HSE03 run on W₂MoGeC₄ [P3m1], (112̄0) biaxial strain, ε = -1% finished: calculated band gap = 0.0 eV
BLYP run on In4NP3 [R3m], +3% biaxial strain in the (0001) plane finished: calculated band gap = 0.0 eV
DD-r2SCANH run on Cs-Rb-Au-Bi compound CsRb₂Au₃Bi₂ [R3̄m] finished: calculated band gap = 1.7 eV
r2SCANh run on GaAl₆P₄As₃ [R3m] finished: calculated band gap = 2.2 eV
optB88-vdW run on Ni-Pt-Al compound NiPt₃Al₈ [Pm3̄m] finished: calculated band gap = 0.0 eV
HSE06 run on Ca₃SeC₃ [P6̄m2], (0001) biaxial strain, ε = +1% finished: calculated band gap = 2.0 eV
RS-DDH run on Ba₂CdB₂O₆ [C2/m], uniaxial strain ε = +3% along [010] finished: calculated band gap = 6.2 eV
B3PW91 run on Ag2ZnSiS4 [I-42m] finished: calculated band gap = 2.7 eV; vs measured: Ag2ZnSiS4 (monoclinic, Pc): band gap = 3.28 eV (direct)
r2SCAN+D4 run on AgSiSb [R3m] finished: calculated band gap = 0.6 eV
vdW-DF3-opt1 run on ordered Hf₀.₅Zr₀.₅RuSb [P4̄m2], uniaxial strain ε = -1.2% along [110] finished: calculated band gap = 0.0 eV
HSE06 run on ordered Zn₀.₅Cd₀.₅Se [P3m1], m/n superlattice, m = 2, n = 2 finished: calculated band gap = 1.7 eV; vs measured: Zn0.5Cd0.5Se (alloy, F-43m): band gap = 2.1 eV (experimental value quoted from Adachi's 2009 compilation)
PBEsol run on Nb-W compound Nb₄W [I4/m], (001) biaxial strain, ε = -0.75% finished: calculated band gap = 0.0 eV
HSE06 run on ordered CuIn₀.₅Al₀.₅O₂ [C2/m] finished: calculated band gap = 2.4 eV
HSE12s+SOC run on Ge₃S₂Se₃Te [P3m1], in the unit cell of Hf₃S₂Se₃Te finished: calculated band gap = 0.0 eV
LDA run on YSH [P-6m2] finished: calculated band gap = 1.4 eV
HSE06 run on GeS₂ [P4₂/mnm] finished: calculated band gap = 0.2 eV; vs measured: GeS2 (phase not stated): band gap = 3.4 eV
HSE06 run on calcium aluminum carbide (Ca₆Al₂C) [C2/m] finished: calculated band gap = 0.0 eV
r2SCAN0 run on ordered Ca₂NCl₀.₅I₀.₅ [P6̄m2], under uniaxial strain of -3% in the [112̄0] direction, other dimensions fixed finished: calculated band gap = 4.3 eV
PBEsol run on In-Ga-Zn compound InGa₂Zn [P4/mmm] finished: calculated band gap = 0.0 eV
HSE06 run on Cr-Rh compound CrRh [Pmma], 6 GPa finished: calculated band gap = 0.0 eV
optB88-vdW run on zirconium tungsten sulfide (ZrW₂S₆) [C2/m] finished: calculated band gap = 0.0 eV
HSE06 run on francium potassium yttrium chloride (Fr₂KYCl₆) [Fm3̄m] finished: calculated band gap = 6.3 eV
r²SCAN run on PbB2SiO6 [R-3] finished: calculated band gap = 5.0 eV
HSE06 run on ordered CdS₀.₂₅Se₀.₅Te₀.₂₅ [Cm] finished: calculated band gap = 1.3 eV
LDA run on ordered Zn₂AsI₀.₅Br₀.₅ [I4̄], (100) biaxial strain, ε = -0.8% finished: calculated band gap = 1.1 eV
HSE06 run on Ir-Rh-Al compound Ir₂RhAl₃ [Cmmm], (001) biaxial strain, ε = -2% finished: calculated band gap = 0.0 eV
PBEsol run on MgSO₄ [I4̄] finished: calculated band gap = 5.7 eV
r2SCAN+SOC run on Hf-Pt-Pd-Cu compound HfPtPdCu [I4̄m2], (001) biaxial strain, ε = +0.8% finished: calculated band gap = 0.0 eV
PBEsol run on KCN [Pmmn] finished: calculated band gap = 5.0 eV
BEEF-vdW run on TiAgNiAl [F-43m] finished: calculated band gap = 0.0 eV
HSE12 run on Al₄BAs₃P₂ [R3m] finished: calculated band gap = 1.6 eV
PBEsol0 run on thorium osmium hydride (ThOsH₆) [R3̄m], 2 GPa finished: calculated band gap = 3.9 eV